According to PBEsol, at 300 K with vibrations, A15-type V$_3$Ge has a vibrationally corrected PBEsol equilibrium volume at 300 K of 13.12 A^3/atom. In the lab, it shows a volume of 13.61 Å³/atom (diffraction).